Simulation summary

formula	space group	system	theory	remark	result	lab value
BaMg(SeO3)2	P21/c	(12-1) surface	r²SCAN+rVV10	-	E_surf 0.66 J m-2	-
Fe3CoNi6	P21/m	-	DFT (r2SCAN)	-	ΔHf -0.08 eV per atom	-
M'-TaLuO₄	P2/c, monoclinic	-	hybrid DFT (HSE06)	-	calculated minimum vertical gap between the valence and conduction bands 6.10 eV; calculated band-gap energy (incl. SOC) 5.72 eV	-
orthorhombic InSmS₃	Pnma, orthorhombic	-	hybrid DFT (HSE06)	-	average volume per atom 20.9 Å³ per atom	-
Chevrel phase Mo₆CdSe₈(101̄1) slab	-	-	DFT (r2SCAN)	-	r²SCAN adsorption energy of H 0.18 eV; OH adsorption energy using the regularized-restored SCAN (r²SCAN) functional 0.117 eV; atomic hydrogen adsorption energy minus OH adsorption energy from the r²SCAN meta-GGA 0.06 eV	-
rhombohedral Pd₃S₈	R3̄, rhombohedral	-	DFT (r2SCAN)	-	rigidity modulus 21 GPa; E-modulus 58 GPa	-
tetragonal HfLiGe	P4/nmm, tetragonal	-	DFT (r2SCAN)	-	bulk modulus 86 GPa	-
Bi2Si3O9	P63/m	-	r²SCAN's harmonic phonons, and in part a learned potential's expansion of a structure that it relaxed and DFT didn't	-	zero-point renormalization of the band gap (r2SCAN phonons) -477 meV; zero-point plus thermal band-gap renormalisation at 300 K (r²SCAN phonons) -623 meV; temperature derivative of the energy gap at T ≈ 300 K, with r²SCAN phonons -0.822 meV/K	-
Mg3MoO6	R-3	(11-20) surface	G0W0@r²SCAN, with the vacuum from r²SCAN	from the mean of two faces 0.6 eV apart; about 0.7 eV less on a face of like energy	G0W0 ionization potential of the most stable surface 7.83 eV; E_vac − E_CBM (G0W0, most stable face) 3.43 eV	-
Nb16O24F	P-1	no spin	DFT (r2SCAN)	-	ΔHf -2.52 eV per atom	-
monoclinic ZrNa₂S₃(101̄) slab	C2/m, monoclinic	-	DFT (r2SCAN)	-	IP 5.54 eV	-
La3PdCl3	I4132	-	r²SCAN+rVV10	-	total magnetic moment per atom 0.00 μB/atom	-
Nb2CuAl3	R-3m	-	DFT (r2SCAN)	-	average volume per atom 15.1 Å³ per atom	-
triclinic ZnCu₂SiTe₂S₂(1̄11) slab	P1, triclinic	-	r²SCAN+rVV10	from the mean of two faces 1.0 eV apart; a learned potential puts a cut that couldn't be used 0.13 J/m² lower	VBM depth below vacuum (semi-local functional) 5.67 eV; electron affinity at the semilocal level 4.12 eV	-
double perovskite WCoCa₂O₆	-	-	r²SCAN+U	-	free energy of adsorption ΔG_ads of OH 0.02 eV; oxygen evolution overpotential η 0.65 V; reaction free energy of the OH* → O* step 1.88 eV; abs(ΔG_O* − ΔG_OH* − 1.6 eV) 0.28 eV	-
trigonal AlInN₂	P3m1, trigonal	-	DFT (r2SCAN)	-	total magnetic moment per atom 0.00 μB/atom	-
tetragonal In₃AuMg₆	P4/mmm, tetragonal	-	DFT (r2SCAN)	-	average volume per atom 21.8 Å³ per atom	-
trigonal FeZn₃₅O₃₆	P3m1, trigonal	-	DFT (r2SCAN)	-	average volume per atom 11.8 Å³ per atom	-
La2Sc2Ge2O	I4/mmm	-	r²SCAN+rVV10	-	calculated band gap 0.00 eV	-
PdAu	R-3m	(10-11) surface	r²SCAN+rVV10	-	E_surf 1.86 J m-2	-
orthorhombic TaZn₂N₃	Cmc2₁, orthorhombic	spin-unpolarized	hybrid DFT (HSE06)	-	ΔHf -0.57 eV per atom	-
cubic PtOsSc₂(111) slab	Fm3̄m, cubic	-	DFT (r2SCAN)	-	E_surf 2.15 J m-2	-
hexagonal Al₃PtMg₃Ge₂	P6̄2m, hexagonal	-	DFT (r2SCAN)	-	bulk modulus 89 GPa	-
rhombohedral MoV₃O₆	R3, rhombohedral	-	hybrid DFT (HSE06)	-	total magnetic moment per atom 0.00 μB/atom	-
Sc2S	P63/mmc	-	DFT (r2SCAN)	-	ΔHf -1.34 eV per atom	-
Gd2S3-type Y2O3	Pnma	Na on Y's site	r²SCAN, against HSE06's band edges	-	depth of the defect's deepest level from the nearer band edge 1.14 eV	-
Ta4MoS10	Cmcm	-	r²SCAN+rVV10	-	ΔHf -1.17 eV per atom	-
rhombohedral SnSb₂Te₄	R3m, rhombohedral	-	r²SCAN+rVV10	-	bulk modulus 32 GPa	SnSb2Te4 (R-3m): bulk modulus = 31.6 GPa (300 K, high-pressure powder XRD)
monoclinic GaNdTe₂	P2₁/m, monoclinic	-	an optimally tuned hybrid	4f levels left out	calculated band gap 1.26 eV	-
monoclinic W₂TiO₈(010) slab	P2/c, monoclinic	-	DFT (r2SCAN)	-	E_surf 0.28 J m-2	-
1T-CrS₂	-	-	r²SCAN+rVV10	-	maximum local moment m_max 2.43 μ_B; μ_0M_s 0.48 T; abs((N_↑ − N_↓)/(N_↑ + N_↓)) at EF 70 %; ferromagnetic stabilization energy relative to the lowest competing magnetic order 45 meV per magnetic atom	-
W2N3	Cm	interstitial H	DFT (r2SCAN)	-	interstitial hydrogen binding energy -0.31 eV; change in cell volume induced by one extra hydrogen atom 2.3 Å³; net cell magnetic moment change ΔM for one added H atom 0.00 μ_B	-